Calculated properties

NaMgP (P4/nmm)
functional: hybrid DFT (HSE06)
mean atomic volume: 21.3 Å³/atom

CsPbAs (P3m1)
functional: r2SCAN+rVV10
K_0: 25 GPa

Ba3Gd2Lu2O9 (R3)
functional: DFT (PBE)
ΔH_f: -3.13 eV atom⁻¹

Mg4Zr5Ni6 (Amm2)
functional: DFT (PBEsol)
αK_T (PBEsol, 300 K): 3.42 MPa/K

Ca2Au4CdSn (Amm2)
functional: DFT (r2SCAN)
mass density: 10.19 g/cc
cohesive energy (E_coh): 3.38 eV atom⁻¹
density of states at the Fermi energy: 0.427 per eV per atom

UWN2 (Pnma)
functional: DFT (r2SCAN)
net magnetic moment μ: 0.47 μB/atom

Ca2TiO4 (Fd-3m)
functional: hybrid DFT (HSE06)
calculated bandgap: 5.69 eV

MoReN (P3m1)
functional: DFT (r2SCAN)
ΔH_f: -0.23 eV atom⁻¹

SmMg16Al12 (I-43m)
functional: DFT (r2SCAN)
mean atomic volume: 19.8 Å³/atom

YNiBi2 (P4/nmm)
functional: DFT (r2SCAN)
mass density: 9.76 g/cc
E_hull (compound itself excluded from the hull): 63 meV per atom
cohesive energy (E_coh): 3.84 eV atom⁻¹
density of states at the Fermi energy: 0.54 per eV per atom

monoclinic Cr3S4
functional: DFT (PBE)
ΔH_f: -0.71 eV atom⁻¹
lab value: formation enthalpy = -599.2 kJ/mol (brezinaite, 298.15 K)

Rb3NaAu4 (I-4m2)
functional: r2SCAN with spin-orbit coupling
r²SCAN spin-splitting energy ΔE at the VBM: 4 meV
CBM spin splitting (r2SCAN): 0.000 meV
Rashba coupling strength α_R at the bottom of the conduction band in r2SCAN: 0.00 eV Å
valley splitting at the valence band maximum (r2SCAN): 4 meV

NaTaN2 (R-3m)
functional: hybrid DFT (HSE06)
calculated smallest valence-to-conduction band separation at the same k-point: 2.93 eV

Zr2V3Os (P6_3/mmc)
functional: DFT (r2SCAN)
calculated bandgap: 0.00 eV

Ca3La2GeSb3 (P63/mcm)
functional: DFT (r2SCAN)
net magnetic moment μ: 0.00 μB/atom

LaAl3 (Pm-3m), nonmagnetic calculation
functional: DFT (PBE)
ΔH_f: -0.30 eV atom⁻¹
lab value: LaAl3 (P63/mmc): formation enthalpy = -176 kJ/mol, or -0.456 eV/atom (powder, direct calorimetry)